SiSe2 (P21/c) by rVV10 => formation energy -0.37 eV per atom [measured: SiSe2 (Ibam): formation enthalpy -180 kJ/mol (298 K, thermochemical tables)]
Al2PBi (I-42d) by r2SCAN => volume 25.5 Å³ per atom
Sb6S3Se2Te4 (Cm), at a pressure of 4.5 GPa by PET-OMat-S+D3(BJ) (machine-learned potential) (remark: without LO-TO splitting) => highest zone-center phonon frequency 260 cm⁻¹
tin lead sulfide (SnPbS4) (P3m1), 1/1 SL by rev-vdW-DF2 => highest zone-centre vibration of the computed cell 316.5 cm⁻¹